Calculated properties

ScYN2 (space group P3m1, #156) by GW (G0W0 from PBE) → computed E_g 2.1 eV
zinc-blende ZnTe by GGA-PBEsol → cell volume per atom 28 Å³ per atom; vs experimental value: volume = 28.08 Å³/atom (diffraction)